First-principles data

Within DFT-PBEsol, Ir3Si5 [P-4n2, no. 118] is found to have a net magnetic moment of 0.00 μB per atom. ZnSnF6 [Fm-3m, no. 225] was studied in DFT-HSE06 (remark: or more), where its least vertical distance from the electrons' band to the next, near its edge, in HSE06 equals 3 eV and its least vertical distance from the electrons' band to the next, near its edge, in HSE06, up to 5 eV equals 5.00 eV. When InS (Pnnm) is measured, the smallest direct gap is 2.58 eV (orthorhombic, single crystal, 10 K, optical absorption), the band gap is 1.9 eV (single crystal, 300 K, optical measurements) and the density is 5.18 g/cm³. Within HSE06+D3, orthorhombic InS [Pnnm, no. 58] is found to have a calculated least direct gap of 2.37 eV, a calculated band gap with spin-orbit coupling of 1.76 eV, a density of 5.38 g/cm³ and an energy above competing phases of -37 meV/atom. ScRu2Ge2 [I4/mmm, no. 139] was studied in DFT-r2SCAN, where its highest vibration at Γ, without the longitudinal shift equals 305 cm⁻¹, its lowest optical vibration equals 83 cm⁻¹ and its frequency of Sc in step with its own copies equals 104 cm⁻¹. La3NiSe4 [I-42d, no. 122] was studied in DFT-r2SCAN, where its net magnetic moment equals 0.00 μB per atom. Sn3W4S11 [P-3] was studied in r2SCAN+rVV10, where its shear modulus equals 17 GPa and its Young's modulus equals 45 GPa. Sc2CF2 [P-3m1, no. 164] was studied in DFT-HSE06, where its calculated band gap equals 1.85 eV. Within Boltzmann equation in the hybrid HSE06, MnPdPt2O6 [Cmmm, no. 65] (temperature: 300) (remark: without scattering by spins) is found to have a mean lattice thermal conductivity in HSE06 at 300 K of 31.4 W/(m K), a lattice thermal conductivity in its worst direction at 300 K by the Boltzmann equation in HSE06 of 20.54 W/(m K) and a ratio of the best direction's lattice thermal conductivity to the worst's at 300 K by the Boltzmann equation in HSE06 of 2.14. Within DFT-HSE06, CuSc2AsSe2 [R3m, no. 160] is found to have a net magnetic moment of 0.00 μB per atom. La2SnTe7 [Cmmm, no. 65] was studied in vdW-DF-cx, where its net magnetic moment equals 0.00 μB per atom. Within DFT-r2SCAN, delafossite CuScO2 [R-3m, no. 166] (temperature: 300) is found to have a share of the heat-carrying phonons' scattering that is by four-phonon collisions at 300 K by the Boltzmann equation in r2SCAN of 17.4 % and a free path beyond which half of the heat is carried at 300 K by the Boltzmann equation in r2SCAN of 76.2 nm. The (010) surface of CuInHfSe3 [Cmcm] was studied in r2SCAN+rVV10 (remark: may be polar), where its surface energy equals 0.52 J/m².